compound & space group & system & theory & atomic volume [Å³ per atom] & expt. \\
\hline
C6H8O4 & P1 & +1.2% biaxial strain parallel to (010) & r²SCAN+D3(BJ) & 8.7 & unstrained C6H8O4 (P1): volume = 9.21 Å³/atom (293 K, diffraction) \\
CuIn4O7 & C2/m & - & DFT (r2SCAN) & 13.6 & - \\
SnCr3 & Pm-3n & - & DFT-PBEsol & 13.2 & - \\
IrAgCuBr6 & R3 & +2.4% biaxial strain parallel to (0001) & r²SCAN+D3(BJ) & 25.7 & - \\